First-principles data

We ran DFT-PBEsol on quaternary Heusler MnCoNiSn (F-43m) (remark: without LO-TO splitting) and found that its highest-frequency Γ mode without LO–TO splitting is 236 cm-1. We ran DFT (r2SCAN) on Mn2O4Sn (Cmmm) and found that its formation energy is -1.80 eV atom⁻¹. We ran DFT-PBEsol on BaHIO (P63mc) and found that its formation energy is -1.97 eV atom⁻¹. In experiments on unstrained InSe (γ (3R), R3m), the highest zone-centre phonon is 225 cm⁻¹ (single crystal, A1 nonpolar mode, Raman scattering). We ran HSE06+D3 on InSe (C2/m) (-3% axial strain in the [001] direction) (remark: without LO-TO splitting) and found that its highest-frequency Γ mode without LO–TO splitting is 227 cm-1. We ran DFT-PBEsol on OTi2Zr (Cmmm) and found that its density of states N(E) averaged over approximately EF ± 0.4 eV is 0.617 states/eV per atom. As measured, MnO (Fm-3m) has a highest zone-centre phonon of 267 cm⁻¹ (295 K, infrared reflectivity). We ran hybrid DFT (HSE06) on wurtzite MnO (remark: not the ground state; without LO-TO splitting) and found that its highest-frequency Γ mode without LO–TO splitting is 468 cm-1. We ran mBEEF on NaAgS (P4/nmm) (remark: doubtful: the cell isn't fully relaxed) and found that its hole effective mass mh* harmonically averaged over directions is 0.519 m₀. When Sr3CaTe4 (Cmmm) is calculated with DFT (r2SCAN), the formation energy is -2.01 eV atom⁻¹. When F6MnTi (R-3) is calculated with DFT-PBEsol, the largest local magnetic moment (spin contribution) is 4.288 Bohr magnetons. When Ag6AuLiPt4 (I4/mmm) is calculated with hybrid DFT (HSE06), the formation energy is -0.09 eV atom⁻¹. We ran MACE-MPA-0 (machine-learned potential) on CsK2Tl3I6 (Cm) and found that its atomic volume is 48.6 Å³ per atom. When HfMg2O6Ti (R3) (uniaxial ε_[0001] = +1.5%, ε⊥ = 0) is calculated with SevenNet-0 (machine-learned potential), the E_strain is 1.929 meV per atom and the longitudinal stress in uniaxial tension (+) or compression (−) is 3.696 GPa. When Ba2OP2Sc2 (I4/mmm) is calculated with DFT (r2SCAN) (remark: without LO-TO splitting), the highest-frequency Γ mode without LO–TO splitting is 502 cm-1. We ran MS-PBEl on AsGa2InN2 (Imm2) (+0.75% (001) biaxial strain) and found that its density of states N(E) averaged over approximately EF ± 0.2 eV is 0.132 states/eV per atom, its E_strain is 0.872 meV per atom and its average of the two in-plane principal stresses (tension taken as positive) is 0.896 GPa. When IrLa2Pd (Amm2) is calculated with r2SCAN+D3(BJ), the density of states N(E) averaged over approximately EF ± 0.2 eV is 0.528 states/eV per atom and the average electron speed at the Fermi level is 5.598 10⁵ m/s. Experimentally, BrSSb (Pnma) has a volume of 26.75 Å³/atom (diffraction). We ran DFT (LDA) on BrSSb (C2/m) and found that its atomic volume is 25.2 Å³ per atom.